First-principles data

Formula, Symmetry, Case, Theory, Remark, Result, lab value
PbPTe3, -, two-dimensional structure, PBEsol, -, computed smallest valence-to-conduction band gap at the same k-point 1.141 eV, -
trigonal Cd6S3SeTe2, P3m1, -, Stillinger-Weber (force field), -, V/N 28.1 Å^3/atom, -
Sn3S2Se4, P-3m1, P-3m1 order with 17% unlike pairs, PBE+rVV10L, -, computed E_g 0.53 eV, -
orthorhombic SnGe2SiO8, Immm, uniaxial [001] strain of +1.5%, PBE+D3, -, CBM effective mass 0.25 m_e, -
tetragonal ZnMg3O4, P4/mmm, -, rigid-ion Morse (force field), -, V/N 9.4 Å^3/atom, -
Nb3S4Se2, -, two-dimensional structure, PBE, -, density of electronic states g(E) within roughly 0.2 eV on either side of the Fermi level 0.915 states/eV per atom, -
PtSSe, -, "two-dimensional structure, +1.6% in-plane biaxial strain", GFN1-xTB (tight binding), without LO-TO splitting, highest Γ-point phonon frequency 292 cm⁻¹, -
Ba3SrNb2O9, P-3m1, "+2% uniaxial strain along [0001], other dimensions held", AM05, -, computed smallest valence-to-conduction band gap at the same k-point 3.054 eV, -
CdMnSe2, Cm, +1.6% biaxial strain in the (010) plane, LAK, -, CBM effective mass 0.22 m_e, -
HfVSi2, Pmmm, -, r2SCAN, -, density of electronic states g(E) within roughly 0.2 eV on either side of the Fermi level 0.631 states/eV per atom, -
LaVS4, P2/m, -, r²SCAN+D3(BJ)-ATM, -, total magnetic moment per atom 0.33 μ_B/atom, -
β-silicon nitride, -, under an applied pressure of 8 GPa, PBEsol, without LO-TO splitting, highest Γ-point phonon frequency 1078 cm⁻¹, Si3N4 (P63/m) at ambient pressure: highest zone-centre phonon = 1047 cm⁻¹ (Raman)
trigonal ZnMgSe2, P3m1, -, PBE, -, elastic constant C13 31.36 GPa; elastic constant C33 91.50 GPa; elastic constant C44 16.13 GPa; Poisson's ratio from the Hill-averaged bulk and shear moduli 0.326; longitudinal sound velocity v_l (polycrystalline) 4.321 km s⁻¹; transverse elastic wave velocity in the polycrystal 2.196 km s⁻¹, -
tetragonal LiTaO3 (lithium tantalate), P4/mbm, -, PBE, -, structural energy difference relative to the R3c form 90.68 meV/atom, -
tetragonal Sn2CaSrO6, P4/mmm, -, PW91, -, CBM effective mass 0.20 m_e, -
trigonal Mo2SSe2Te, P3m1, "-2.25% [0001] uniaxial strain, lateral dimensions fixed", PBE+D3(BJ), -, ΔE vs. the undeformed cell 2.861 meV/atom; stress along the uniaxial loading direction (positive for tension) -1.898 GPa, -
SnGeS2Te2, Pm, -, optB88-vdW, -, V/N 30.3 Å^3/atom, -
cubic In2CaLi, F-43m, -, PBEsol, -, E_form -0.31 eV/atom, -
Cr2AlNbSe6, R3, +0.75% biaxial strain in the (0001) plane, PBEsol, -, ε_⊥ (normal to the (0001) plane) -0.788 %, -
orthorhombic CoFe2Mn, Pmmm, -, PBE, -, V/N 11.4 Å^3/atom, -
tetragonal IrRuGeSi, P4mm, -, PBEsol, -, elastic constant C13 192.0 GPa; elastic constant C33 318.8 GPa; elastic constant C44 34.58 GPa; Poisson's ratio from the Hill-averaged bulk and shear moduli 0.382; longitudinal sound velocity v_l (polycrystalline) 5.144 km s⁻¹; transverse elastic wave velocity in the polycrystal 2.250 km s⁻¹, -
monoclinic ZrHfCN, Cm, uniaxial [100] strain of -1.6%, PET-OMAD-S (machine-learned potential), -, ΔE vs. the undeformed cell 3.261 meV/atom; stress along the uniaxial loading direction (positive for tension) -5.434 GPa, -
BN, P-6m2, "+4.5% biaxial strain in the (0001) plane, other dimensions held", rev-vdW-DF2, doubtful, CBM effective mass 1.01 m_e, -
rhombohedral In3Pt2Zn, R3m, -, PET-OMat-S (machine-learned potential), without LO-TO splitting, highest Γ-point phonon frequency 155 cm⁻¹, -